PET-OMat-S (machine-learned potential) run on Ga4PAs3 (Cm), neutral As-on-Ga antisite (site 1 of 8), 32-atom cell, from the pure elements finished: defect formation enthalpy ΔHf = 1.85 eV
DFT-r2SCAN run on Ti2Ag (I4/mmm) finished: enthalpy of formation = -0.06 eV atom⁻¹ [lab value: formation enthalpy -6.901 kJ/mol, or -0.02384 eV/atom (powder, direct synthesis calorimetry)]
DFT-PBEsol run on (001) K2TeBr4I2 surface (C2/m, no. 12), 6.4-Å-thick slab finished: ionization potential (IP) = 5.98 eV
PET-OMat-S (machine-learned potential) run on Mn3Co (Fm-3m), (110) surface, 6.0 Å film finished: surface energy per unit area = 2.33 J m-2
DFT-r2SCAN run on Mn3ZnF8 (C222, no. 21), neutral fluorine-site vacancy (V(F)) (site 2 of 3), simulation box of 36 atoms (remark: not the ground state) finished: total spin moment ms of the cell = 44 μB, largest on-site spin moment = 4.456 μB
DFT-HSE06 run on ScGeO, (100) thin film, slab thickness of about 7 Å, surface indexed in the ordered cell finished: calculated energy gap = 0.00 eV
DFT-r2SCAN run on (100) TaNbC2 surface (P4/nmm, no. 129), 7.9-Å-thick slab finished: E_vac − EF = 3.85 eV
vdW-DF2 run on Sc2Ni2In, (100) thin film, thickness ≈ 7 Å, indices referred to the ordered cell, Pd substituted for the outermost Ni finished: near-Fermi-level density of states (DOS, window half-width ≈ 0.2 eV) = 0.827 states/eV per atom
DFT-PBEsol run on Ca2Al2O5 (Ima2, no. 46), beryllium incorporated on the aluminum sublattice (Be(Al)) (4-fold site), on 1 of 8 sublattice sites (remark: doubtful: the moment doesn't fit the electron count, so bands are partly filled on this k-mesh) finished: total spin moment ms of the cell = 0.778 μB, largest on-site spin moment = 0.071 μB
DFT-HSE06 run on CaLa2Ag2Al7 (R3m) finished: near-Fermi-level density of states (DOS, window half-width ≈ 0.4 eV) = 0.338 states/eV per atom
DD-RSH-CAM run on tetragonal WO3 (P4/ncc, no. 130), iridium incorporated on the tungsten sublattice (Ir(W)), on 1 of 8 sublattice sites finished: calculated maximum gap around the Fermi energy = 1.475 eV, calculated E_gap (HOMO-LUMO) = 1.475 eV, total spin moment ms of the cell = 3 μB, largest on-site spin moment = 1.330 μB [lab value: undoped WO3 (phase not stated): band gap 2.7 eV (indirect, approximate)]
DFT-HSE06 run on Ag2AlGaTe4 (P21, no. 4) finished: theoretical density = 5.605 g/cc, mean nearest-neighbour (NN) spacing = 2.675 angstrom, cell length a = 7.568 angstrom, b lattice parameter = 8.417 angstrom, length of lattice vector c = 8.398 angstrom, angle β between the conventional lattice vectors a and c = 114.3 °
DFT-r2SCAN run on NaCd4As3 (R-3m, no. 166), indium incorporated on the cadmium sublattice (In(Cd)) (4-fold site), on 1 of 16 sublattice sites finished: cell length a = 4.505 angstrom, length of lattice vector c = 33.84 angstrom, average bond length at the dopant site (4 nearest neighbors) = 2.765 angstrom, relative variation of the volume per atom = 0.889 %
HSEsol run on Pb5CdSe3Te3 (Pmm2, no. 25), neutral tellurium antisite on the lead site (Te(Pb)) (site 1 of 5), simulation box of 24 atoms (remark: doubtful: the moment doesn't fit the electron count, so bands are partly filled on this k-mesh) finished: calculated E_gap (HOMO-LUMO) = 0.000 eV, total spin moment ms of the cell = 0.523 μB, largest on-site spin moment = 0.208 μB
AM05 run on UWB4 (Cmmm) finished: near-Fermi-level density of states (DOS, window half-width ≈ 0.4 eV) = 0.803 states/eV per atom, spin polarization near EF = 8.68 %
DFT-HSE06 run on BaAg2GeS4 (I222, no. 23) finished: cell length a = 6.755 angstrom, b lattice parameter = 7.009 angstrom, length of lattice vector c = 8.126 angstrom, theoretical density = 4.782 g/cc, mean nearest-neighbour (NN) spacing = 2.426 angstrom, minimum atomic pair distance r_min = 2.219 angstrom [lab value: BaAg2GeS4 (tetragonal, I-42m): density 4.93 g/cm³ (calculated from X-ray cell)]
GAM run on Mg4Y5Ag (P4/mmm, no. 123), hafnium incorporated on the yttrium sublattice (Hf(Y)) (site 3 of 3), on 1 of 20 sublattice sites finished: near-Fermi-level density of states (DOS, window half-width ≈ 0.4 eV) = 1.042 states/eV per atom
DFT-PBEsol run on antifluorite Li2Te finished: cell volume per atom = 22.3 Å3/atom [lab value: volume 22.93 Å³/atom (diffraction)]
DFT-HSE06 run on Nb6PtGa (I4/mmm), (100) surface, 7.1 Å film (remark: doubtful: it includes the strain energy of another functional's geometry) finished: surface energy per unit area = 2.22 J m-2
PET-MAD-S 1.6 (machine-learned potential) run on A15 Cr3Ge, cadmium incorporated on the germanium sublattice (Cd(Ge)), on 1 of 8 sublattice sites finished: ΔE_sub = 3.21 eV
DFT-HSE06 run on Ta2NbMo9 (Immm, no. 71) finished: enthalpy of formation = -0.11 eV atom⁻¹
DFT-PBEsol run on Pb3O4 (P42/mbc, no. 135), tellurium incorporated on the lead sublattice (Te(Pb)) (3-fold site), on 1 of 12 sublattice sites finished: calculated maximum gap around the Fermi energy = 1.045 eV, calculated E_gap (HOMO-LUMO) = 1.045 eV [lab value: Pb3O4 (P42/mbc): band gap 2.1 eV (n-type)]
DFT-PBEsol run on SrPd2In (R-3m), (11-20) surface, 11.5 Å film finished: surface energy per unit area = 1.02 J m-2
rVV10 run on ZrS2 (R-3m, no. 166), 2D sheet, 5 monolayers finished: cleavage energy Ecl = 0.37 J m-2
BEEF-vdW run on (010) Zn3STe2 surface (Imm2, no. 44), 12.4-Å-thick slab finished: ionization potential (IP) = 5.41 eV
DFT-PBEsol run on (110) Bi2Ge2O7 surface (C2/m, no. 12), 17.0-Å-thick slab finished: calculated energy gap = 2.20 eV
DFT-PBEsol run on Ta6Ru5Rh (C2/m), (100) surface, 6.2 Å film finished: calculated energy gap = 0.00 eV
BEEF-vdW run on (100) Co2PtNi4 surface (Imm2, no. 44), 3.8-Å-thick slab finished: near-Fermi-level density of states (DOS, window half-width ≈ 0.2 eV) = 1.375 states/eV per atom, spin polarization near EF = -74.82 %, largest on-site spin moment = 1.944 μB
DFT-HSE06 run on HfAuAl (P-6m2, no. 187), neutral aluminum antisite on the gold site (Al(Au)), simulation box of 36 atoms finished: near-Fermi-level density of states (DOS, window half-width ≈ 0.4 eV) = 0.354 states/eV per atom
DFT-r2SCAN run on MoNi8 (I4/mmm, no. 139), neutral nickel-site vacancy (V(Ni)) (next to 2 Mo and 10 Ni), simulation box of 27 atoms finished: near-Fermi-level density of states (DOS, window half-width ≈ 0.4 eV) = 1.178 states/eV per atom
v2-sregTM run on (010) ScPdAu4 surface (C2/m, no. 12), 12.9-Å-thick slab finished: near-Fermi-level density of states (DOS, window half-width ≈ 0.2 eV) = 0.450 states/eV per atom
vdW-DF3-opt1 run on HfNi2B2 (I4/mmm, no. 139) finished: near-Fermi-level density of states (DOS, window half-width ≈ 0.2 eV) = 0.539 states/eV per atom